DFT results

r2SCAN meta-GGA run on Mo5NbCN5 in No. 6 finished: volume = 10.2 Å³/atom
r2SCAN meta-GGA run on Fe6Ho2BC3 in No. 187 (remark: doubtful: it relaxed to a cell whose proportions differ from the given one's by over 8%) finished: density of states within about 0.4 eV of the Fermi level = 0.969 states/eV per atom, spin polarisation near the Fermi level = -69.82 %, largest spin moment on one atom = 3.519 μB, energy of mixing from HoFe3B2 and HoFe3C2 in the P6/mmm structure = 4.845 meV/atom
TM run on YB4 in P4/mbm, Te substituting for B (site 2 of 3), 1 in 32 (remark: doubtful: it includes the strain energy of another functional's geometry) finished: substitution energy = 5.18 eV
r2SCAN meta-GGA run on CuAg2Co2 in No. 12, (001)-oriented surface, d_slab = 16.6 Å finished: surface energy = 1.35 J/m2
MS0 run on SnS2 in No. 122, (110)-oriented surface, d_slab = 8.1 Å finished: ionization energy = 6.85 eV; vs measured: SnS2 (P-3m1): ionisation energy = 6.44 eV (single crystal, 300 K, slight surface contamination, possible band bending, XPS)
AM05 run on Ti8C2N in C2/m, (001) surface, 13.4 Å film finished: theoretical band gap = 0.00 eV
r2SCAN meta-GGA run on Tl4SiS4 in No. 9, Hg at the Tl position (Hg_{Tl}) (site 1 of 4), 1 out of 16 finished: substitution energy = 1.41 eV
HSE06 hybrid DFT run on CrNb3 in No. 225, (110)-oriented surface, d_slab = 9.0 Å finished: work function = 4.50 eV
r2SCAN+D3(BJ) run on PtVNb14 in No. 123, neutral antisite Pt on the Nb sublattice (Pt_{Nb}) (site 2 of 5), supercell of 32 atoms finished: density of states within about 0.4 eV of the Fermi level = 0.887 states/eV per atom
r2SCAN+SOC run on BiPd3 in No. 51, neutral vacancy on the Pd sublattice (V_{Pd}) (site 3 of 4), Bi-rich limit, 32-atom supercell (remark: doubtful: it includes the strain energy of another functional's geometry) finished: defect formation energy = 0.31 eV
r2SCAN meta-GGA run on Ag5Pt7 in No. 8, Ga at the Pt position (Ga_{Pt}) (site 5 of 7), 1 out of 21 finished: density of states within about 0.4 eV of the Fermi level = 0.726 states/eV per atom
HSE06 hybrid DFT run on MoNbN2 in No. 162 finished: density of states within about 0.4 eV of the Fermi level = 0.359 states/eV per atom
r2SCAN meta-GGA run on Al5NiMo2 in No. 123, W at the Mo position (W_{Mo}) (next to 12 Al), 1 out of 8 finished: spin polarisation near the Fermi level = -48.21 %, largest spin moment on one atom = 0.530 μB
HSE12 run on Co3MoTi4 in No. 123, (110)-oriented surface, d_slab = 4.3 Å finished: theoretical band gap = 0.00 eV
HISS run on CoRuTi2Si2 in No. 31, (010)-oriented surface, d_slab = 12.2 Å (remark: doubtful: it includes the strain energy of another functional's geometry) finished: surface energy = 3.00 J/m2
HSE06 hybrid DFT run on BaRu2Ge2 in Fddd, neutral Ge vacancy, 30-atom cell, from the pure elements (remark: doubtful: it includes the strain energy of another functional's geometry) finished: defect formation energy = 4.80 eV
r2SCAN meta-GGA run on GaIn6As6Sb in No. 1, neutral As self-interstitial (As_{i}), supercell of 28 atoms finished: largest shift of a host atom = 0.655 Å
HSE06 hybrid DFT run on D019 InNi3, Ag at the Ni position (Ag_{Ni}), dopant: Ag, 8.33% (remark: doubtful: the cells may be in different spin or electronic states, so their differences needn't come from the stated change) finished: density of states within about 0.4 eV of the Fermi level = 0.293 states/eV per atom, spin polarisation near the Fermi level = -7.91 %, net spin moment of the cell = 8.909 μB, largest spin moment on one atom = 0.962 μB
DFT-LDA run on Si3C in P-6m2, N substituting for C, 1 in 8 (remark: doubtful) finished: density of states within about 0.4 eV of the Fermi level = 0.206 states/eV per atom
DFT (PBEsol) run on GaCo2Y2 in No. 127, neutral vacancy on the Y sublattice (V_{Y}), 30-atom cell, μi = μi(pure element) (remark: doubtful: it relaxed to a cell whose proportions differ from the given one's by over 8%) finished: defect formation energy = 3.43 eV
optPBE-vdW run on H2FePO5 in No. 15 (remark: not the ground state) finished: largest spin moment on one atom = 4.043 μB
HSEsol run on InZn4Ag in No. 216, Cd at the Zn position (Cd_{Zn}), 1 out of 16 (remark: doubtful) finished: density of states within about 0.4 eV of the Fermi level = 0.230 states/eV per atom
DD-RSH-CAM run on In5AlP2As4 in P1, Ga substituting for In (site 1 of 5), 1 in 15 finished: theoretical widest gap near the Fermi level = 1.036 eV, theoretical gap between filled and empty levels = 1.036 eV
HISS run on tetragonal GeP, (110)-oriented surface, d_slab = 5.0 Å finished: theoretical band gap = 0.00 eV; vs measured: bulk GeP (C2/m): band gap = 0.9 eV
r2SCAN+rVV10 run on Fe2Ba3O5Te in No. 123 (remark: not the ground state) finished: density of states within about 0.4 eV of the Fermi level = 0.318 states/eV per atom, spin polarisation near the Fermi level = -55.94 %, largest spin moment on one atom = 3.853 μB
optB88-vdW run on Nb3V in Fm-3m, (110) surface, 4.5 Å film (remark: doubtful: it includes the strain energy of another functional's geometry) finished: surface energy = 2.31 J/m2
DFT (PBEsol) run on VTi3C2P2 in No. 156, (11-20)-oriented surface, d_slab = 4.7 Å finished: surface energy = 2.68 J/m2
HSE06@PBE run on antifluorite Li2S in Fm-3m, (110) surface, 16.0 Å film finished: theoretical smallest direct gap = 4.443 eV
HISS run on CdAuKS2 in No. 13 finished: mean electron mass = 0.41 m_e
PBEsol+DMFT run on CoAg2Al2 in R3m, (11-20) surface, 5.6 Å film finished: largest lasting moment of a d shell in the paramagnet = 1.451 μB, largest instantaneous moment of a d shell = 1.780 μB, mass enhancement of the quasiparticles = 3.958
HSE06 hybrid DFT run on La2CN3Cl in No. 65, neutral C self-interstitial (C_{i}), supercell of 28 atoms finished: largest shift of a host atom = 0.305 Å
DFT (PBEsol) run on CaCO3 in No. 2 finished: theoretical widest gap near the Fermi level = 4.761 eV, theoretical gap between filled and empty levels = 4.761 eV